DFT results

Al2O3 [Pbcn] was studied in GGA-PBEsol, where its VRH shear modulus G equals 153.2 GPa and its Young's modulus E in the Hill approximation equals 379.6 GPa. Experiment gives Al2O3 (R-3c) a shear modulus of 160 GPa (ceramic, density 3.9 g/cm3). Experiment gives Al2O3 (corundum, R-3c) a Young's modulus of 380 GPa (synthetic).
Within PET-OMat-S (machine-learned potential), tin selenide [Fm-3m, #225] (same cell size and shape as CdSe) is found to have a VRH shear modulus G of 24.81 GPa, a Young's modulus E in the Hill approximation of 68.85 GPa, an elastic tensor component C11 of 243.3 GPa, an elastic tensor component C12 of 31.15 GPa, an elastic tensor component C44 of 3.22 GPa and a νH of 0.387. Experimentally, unstrained SnSe (Pnma) has a shear modulus of 9.7 GPa (ultrasonic pulse echo). Experimentally, unstrained SnSe (α, Pnma) has a Young's modulus of 39 GPa and a Poisson's ratio of 0.22.
Within GGA-PBE, F4 Ga1 Tl1 [I-4m2, #119] is found to have a ΔEf of -2.30 eV per atom.
Within PET-OMat-S+D3(BJ) (machine-learned potential), vacancy-ordered double perovskite Rb2SnBr6 [Fm-3m] (+3% biaxial strain in the (110) plane) is found to have an E(ε) − E(0) of 4.719 meV per atom and a mean in-plane stress (negative in compression) of 0.696 GPa.
Pt1 S2 Se2 Ti1 [P2/m, #10] (same cell size and shape as ZrPtS2Se2) was studied in r2SCAN meta-GGA, where its calculated Eg equals 0.27 eV.
Within MS2, purple plague (AuAl2) (pressure: 16 GPa) is found to have an electronic DOS in a window of about ±0.2 eV centered on the Fermi energy of 0.280 states/eV per atom and an average Fermi velocity of 11.24 10⁵ m/s.
CaH2 [P42/mnm] (at 16 GPa) was studied in GGA-PBE, where its atomic volume equals 11.4 A^3/atom. As measured, CaH2 (Pnma) at ambient pressure has a volume of 11.98 Å³/atom (diffraction).
Within r2SCAN meta-GGA, ilmenite magnesium titanate (remark: doubtful) is found to have a hole effective mass (harmonic mean over directions) of 2.285 m0.